CoRuGeSi (P4mm) was studied in r²SCAN, where its volume equals 13 Å³/atom.
Within GGA-PBE, Sr2HfNbO6 (P4/mmm) is found to have a volume of 14 Å³/atom.
Within GGA-PBE, Mg2Ni3P (R-3m) (+1% uniaxial strain along [0001]) is found to have a volume of 13 Å³/atom.
ZnCuSi2 (Pmn21) was studied in GGA-PBEsol, where its volume equals 15 Å³/atom.
Within GGA-PBE, Ga4Sb3As (P3m1) is found to have a volume of 28 Å³/atom.
Within r²SCAN, SnSi2Ge3 (P3m1) (+0.5% [0001] uniaxial strain) is found to have a volume of 24 Å³/atom.
delta-GaSe (P63mc) was studied in PBE+D3(BJ), where its volume equals 25 Å³/atom. In the lab, it shows a volume of 24.41 Å³/atom (diffraction).
Within GGA-PBE, Mg3SSe2 (P-6m2) is found to have a volume of 20 Å³/atom.
BiSbSeTe2 (R3m) ((0001) biaxial strain, ε = +0.75%) was studied in PET-OMAD-S+D3(BJ) (machine-learned potential), where its volume equals 29 Å³/atom.
Within MACE-MPA-0 (machine-learned potential), La2ZnZr3O10 (I-4m2) is found to have a volume of 15 Å³/atom.
Within GGA-PBE, HfIn3N4 (Pm-3m) is found to have a volume of 13 Å³/atom.
ordered In0.8Al0.2Sb (Imm2) (at a pressure of 1 GPa) was studied in PET-OMAD-S (machine-learned potential), where its volume equals 33 Å³/atom.
Within PBE+D3, bismuth disulfide (BiS2) (C2/m) ((001) biaxial strain, ε = +2%) is found to have a volume of 25 Å³/atom.
Fe3Ni3C2 (C2) (-1.5% [001] uniaxial strain) was studied in PET-OMat-S (machine-learned potential), where its volume equals 10 Å³/atom.
Within GGA-PBEsol, Mn2Cu3 (I4/mmm) (+1% [100] uniaxial strain) is found to have a volume of 12 Å³/atom.
Ni3Cu3Sn2 (Pmm2) ((001) biaxial strain, ε = +0.5%) was studied in GGA-PBEsol, where its volume equals 13 Å³/atom.
ordered Hf0.5Zr0.5WN2O2 (Cm) was studied in GGA-PBEsol, where its volume equals 14 Å³/atom.
Within Stillinger-Weber (force field), ordered Cd0.5Zn0.5Te (P3m1) is found to have a volume of 31 Å³/atom.
Within GGA-PBEsol, 4H-carborundum ((0001) biaxial strain, ε = +1%) is found to have a volume of 11 Å³/atom. In the lab, unstrained SiC (R3m) shows a volume of 10.34 Å³/atom (diffraction).
Within MACE-MPA-0 (machine-learned potential), SrMgOS (R3m) is found to have a volume of 18 Å³/atom.
Within GGA-PBE, RuCoAl2 (Fm-3m) is found to have a volume of 13 Å³/atom.
Within PET-MAD-S 1.6 (machine-learned potential), lead zirconium oxide (PbZrO3) (P4mm) ((001) biaxial strain, ε = -2.25%) is found to have a volume of 14 Å³/atom. As measured, unstrained PbZrO3 (Pbam) has a volume of 14.27 Å³/atom (100 K, diffraction).
Sn4CGe3 (Amm2) was studied in PET-OMat-S (machine-learned potential), where its volume equals 26 Å³/atom.
Within r²SCAN, SnSi3Ge4 (P3m1) is found to have a volume of 23 Å³/atom.